First-principles data

HSE06 predicts that CsLi₂(OH)₃ [#11] has a high-frequency dielectric constant of 2.48, a refractive index of 1.58, a Δn of 0.008, an optical reflectivity at photon energies below E_g of 0.050 and an electronic polarisability of 8.06 Å³ per formula unit.
HSE06 + spin-orbit coupling predicts that holes in Li₃P₇ [#19] has a thermopower at 900 K for a doping level of 1e+18 cm⁻³ of 694 μV/K, a thermopower at 900 K for a doping level of 1e+19 cm⁻³ of 495 μV/K, a thermopower at 900 K for a doping level of 1e+20 cm⁻³ of 298 μV/K and a thermopower at 900 K for a doping level of 1e+21 cm⁻³ of 112 μV/K.
r²SCAN gives EuHfS3 [Pnma] (remark: may be too low, without LO-TO splitting) a maximum phonon wavenumber of 411 cm^-1.
r²SCAN gives PtGaO4 [I41md] a 298 K rms displacement ⟨u_c²⟩^(1/2) of platinum atoms of 0.043 Å, a r.m.s. amplitude of thermal vibration of Pt transverse to the c-axis at T = 298 K of 0.048 Å, a 298 K rms displacement ⟨u_c²⟩^(1/2) of gallium atoms of 0.054 Å, a r.m.s. amplitude of thermal vibration of Ga transverse to the c-axis at T = 298 K of 0.066 Å, a 298 K rms displacement ⟨u_c²⟩^(1/2) of oxygen atoms of 0.060 Å and a r.m.s. amplitude of thermal vibration of O transverse to the c-axis at T = 298 K of 0.075 Å.
r²SCAN gives Sr₂LaNbN₄ [#31] (at 600 K) a frequency at 50% cumulative lattice thermal conductivity for 100 nm grains of 56 cm^-1 and a frequency at 90% cumulative lattice thermal conductivity for 100 nm grains of 150 cm^-1.
HSE06 + spin-orbit coupling predicts that holes in LuOI [#129] has a maximum power factor divided by relaxation time at room temperature of 47 ×10¹⁰ W/(m K² s), a maximum power factor divided by relaxation time at 600 K of 93 ×10¹⁰ W/(m K² s) and a maximum power factor divided by relaxation time at 900 K of 130 ×10¹⁰ W/(m K² s).
r²SCAN gives MgWO₄ [#13] (at 600 K) a cubic anharmonicity of the forces at classical thermal amplitudes as a percentage of the harmonic term of 20, a percent of heat-carrying phonon scattering due to four-phonon processes of 11 and a coherence contribution to lattice thermal conductivity in percent of 15.
PBEsol + spin-orbit coupling predicts that mitrofanovite Pt₃Te₄ [#166] has an a-axis resistivity at room temperature of 13 uOhm cm and a c-axis resistivity at room temperature of 40 uOhm cm. In experiments on it, the resistivity is 26 μΩ cm (trigonal layered mitrofanovite, single crystal, in the basal plane, 295 K, four-point probe).